Simulation summary

MnP2O6 (Ibam) by r2SCAN+rVV10 -> volume 14 Å³ per atom [expt.: MnP2O6 (C2/c): volume 12.59 Å³/atom (diffraction)]
IrTeCl (Pmn21) by r2SCAN+D4 -> volume 23 Å³ per atom
Ni6Ta2B7 (P-3) by PBE -> volume 9 Å³ per atom
BaMgMn4As4 (I-4m2) by r2SCAN -> volume 23 Å³ per atom
Cr2MgTe4 (Fd-3m) by PBE -> volume 28 Å³ per atom
RuCoMgSb (F-43m) by r2SCAN -> volume 15 Å³ per atom
BiOF (Pnma) by r2SCAN -> volume 15 Å³ per atom [expt.: BiOF (P4/nmm): volume 14.57 Å³/atom (diffraction)]
B3O3N (R32) by r2SCAN -> volume 10 Å³ per atom
TmBS3 (P63/m) by r2SCAN -> volume 22 Å³ per atom
PtNi5Ti2 (Cmcm) by PBE -> volume 12 Å³ per atom
IrSmGe (Pnma) by PBE -> volume 20 Å³ per atom
GaAu2Ca (Cmcm) by r2SCAN -> volume 20 Å³ per atom
Gd2TeS2 (P-3m1) by r2SCAN+D3 -> volume 27 Å³ per atom
Co5Fe4Ge3O16 (C2) by r2SCAN -> volume 10 Å³ per atom
Ni2GaOF5 (Pmn21) by r2SCAN+U -> volume 11 Å³ per atom
KBrF2 (R-3m) by PBE -> volume 25 Å³ per atom
Al3TiLa2 (R-3m) by r2SCAN -> volume 23 Å³ per atom
Pa2VO6 (C2/m) by r2SCAN+rVV10 -> volume 12 Å³ per atom
NbNa3Se4 (R3c) by PBE -> volume 27 Å³ per atom
V2OF2 (P-3m1) by r2SCAN+U -> volume 12 Å³ per atom
SnLa2Ge2 (P4/mbm) by r2SCAN -> volume 27 Å³ per atom
NiWP (P-62m) by PBE -> volume 12 Å³ per atom
Fe2CaNa2O5 (C2) by r2SCAN+U -> volume 11 Å³ per atom
BaCu2GeSe4 (P3221) by HSEsol -> volume 24 Å³ per atom